Within PET-MAD-S 1.6 (machine-learned potential), C3GeSi12 (R3, rhombohedral) is found to have a volume of 15 Å³ per atom.

Within DFT-PBE, the (001) surface of Ti2CN (Pmmn) (18.1 Å film) is found to have a density of states within about 0.2 eV of the Fermi level of 0.330 states/eV per atom.

Within DFT-r2SCAN, a neutral Ga vacancy (site 2 of 2) in β-Ga2Se3 (Cc, monoclinic) (30-atom supercell, Se-rich conditions) is found to have a defect formation energy of 1.5 eV.

Within DFT-PBEsol, As incorporated on the S sublattice in a sheet of GaS (site fraction 1/18) is found to have a largest spin moment on one atom of 0.171 μB.

Mg incorporated on the In sublattice in AgInTe2 (R-3m, rhombohedral) (site fraction 1/7) was studied in DFT-r2SCAN, where its lattice constant a equals 4.254 Å, its lattice constant c equals 20.69 Å, its mean distance from the doped site to its 6 nearest neighbours equals 2.988 Å and its change in volume per atom equals -0.715 %.

NbCrP (Pnma) was studied in DFT-r2SCAN, where its net moment equals 0.6 μB per atom.

Within DFT-PBE, AuInSn(110) (I4mm, tetragonal) (4.7-Å-thick slab) is found to have a density of states within about 0.2 eV of the Fermi level of 0.506 states/eV per atom.

Within DFT-HSE06, vanadium incorporated on the W sublattice in a sheet of S2W (with 14.3% vanadium) (remark: doubtful: the step to a band edge, which was taken from another method's bands, may not hold here) is found to have a theoretical widest gap near the Fermi level of 1.256 eV and a theoretical gap between filled and empty levels of 0.322 eV.

Cd incorporated on the In sublattice (next to 4 Sb) in Ga4In2PSb5 (Pm, monoclinic) (site fraction 1/4) was studied in DFT-PBE, where its substitution energy equals 0.3 eV.

Hg2Th(11-20) (P6_3/mmc, hexagonal) (9.7-Å-thick slab) was studied in DFT-r2SCAN, where its work function equals 4.1 eV.

Within DFT-PBEsol, a neutral O vacancy in LiNbO3-type LiO3Ta (40-atom supercell) is found to have a mean outward shift of the defect site's first shell of neighbours of 0.024 Å and a largest shift of a host atom of 0.113 Å.

Neutral antisite In on the Te sublattice (next to 3 Ga) in ordered In0.25Ga0.75Te0.5Se0.5 (P3m1, trigonal) (32-atom supercell) was studied in PBE+D3(BJ), where its mean outward shift of the defect site's first shell of neighbours equals -0.196 Å and its largest shift of a host atom equals 0.198 Å.

Ge incorporated on the Si sublattice (next to 5 Si and 5 W) in ordered W0.75Mo0.25Si2 (Pmmm, orthorhombic) (site fraction 1/16) was studied in DFT-PBE, where its density of states within about 0.4 eV of the Fermi level equals 0.146 states/eV per atom.

Co2MoSi2V (P-4m2, tetragonal) was studied in MACE-MPA-0 (machine-learned potential), where its volume equals 14 Å³ per atom.

A sheet of MgO2Pb (P4mm, tetragonal) (layer number N = 1) was studied in HSE06@PBE, where its theoretical smallest direct gap equals 4.271 eV.

Within MACE-MPA-0 (machine-learned potential), FeMnNi(110) (Pmmm, orthorhombic) (8.0-Å-thick slab) is found to have a surface energy of 2.1 J/m².

Within DFT-PBEsol, a neutral Rh-on-Al antisite (next to 6 Cu and 2 Rh) in RhCuAl2 (Pmm2) (24-atom cell) is found to have a density of states within about 0.4 eV of the Fermi level of 0.358 states/eV per atom.

Within HSE06@PBE, ordered Na0.5Li0.5GaTe2(100) (I-4, tetragonal) (10.1-Å-thick slab) is found to have a theoretical band gap of 2.3 eV.

Within DFT-PBE, the (110) surface of TiTaSi4 (F222) (8.3 Å film) is found to have a density of states within about 0.2 eV of the Fermi level of 0.555 states/eV per atom.

Within HSE06@PBE, trigonal Se is found to have a theoretical band gap of 1.0 eV. In the lab, Se (P3221) shows a band gap of 1.8 eV (grey (trigonal)).

A sheet of CdI2-type CoO2 (layer count 4) was studied in r²SCAN+D3(BJ) (remark: doubtful), where its cleavage energy equals 0.4 J/m².

Neutral antisite Ni on the Co sublattice in CoNiPt (P3m1, trigonal) (27-atom supercell) was studied in DFT-PBE, where its mean outward shift of the defect site's first shell of neighbours equals 0.014 Å and its largest shift of a host atom equals 0.026 Å.

A sheet of In6SSe3Te2 was studied in HSE06@PBE (remark: doubtful), where its electron affinity equals 4.1 eV.

Within rev-vdW-DF2, a sheet of δ-GaSe (layer number N = 1) is found to have a hole mass (harmonic mean over directions) of 2.833 m_e.

A neutral Si vacancy in 2H-CSi (P6_3mc, hexagonal) (48-atom supercell) was studied in DFT-PBEsol, where its net spin moment of the cell equals 2 μB and its largest spin moment on one atom equals 0.247 μB.

Within DFT-PBE, Sc3Al2N5 (I4/mmm) (remark: doubtful: it includes the strain energy of another functional's geometry) is found to have an energy of formation of -1.5 eV per atom.

CaF2-type Al2Pt was studied in DFT-r2SCAN, where its density of states within about 0.2 eV of the Fermi level equals 0.378 states/eV per atom and its mean Fermi velocity equals 10.37 10⁵ m/s.

F incorporated on the O sublattice (2-fold site) in ordered SrHf0.5Zr0.5O3 (I4/m, tetragonal) (site fraction 1/18) was studied in DFT-PBE, where its lattice constant a equals 5.808 Å, its lattice constant c equals 8.431 Å, its mean distance from the doped site to its 2 nearest neighbours equals 2.245 Å and its change in volume per atom equals 0.982 %.

Within DFT-PBEsol, a neutral interstitial N atom in fluorite-type Al2Cu (24-atom supercell) is found to have a largest shift of a host atom of 0.341 Å.

Within DFT-PBEsol, GdTl3(111) (Pm-3m, cubic) (5.5-Å-thick slab) (remark: doubtful: it includes the strain energy of another functional's geometry) is found to have a surface energy of 0.7 J/m².

Within DFT-PBEsol, MoNbP3Ta (P3m1, trigonal) (+1% biaxial strain in the (0001) plane) is found to have a lattice constant a of 3.294 Å and a lattice constant c of 9.727 Å.

rhombohedral BaTiO3 (R3m) was studied in rigid-ion Morse (force field) (remark: doubtful), where its volume equals 13 Å³ per atom. Experimentally, it has a volume of 12.84 Å³/atom (diffraction).